CuC2O2N4H (P212121): theory against experiment

Volume
- calculated, r2SCAN+rVV10: 11.47 Å³/atom
- measured: 12.08 Å³/atom (296 K, diffraction)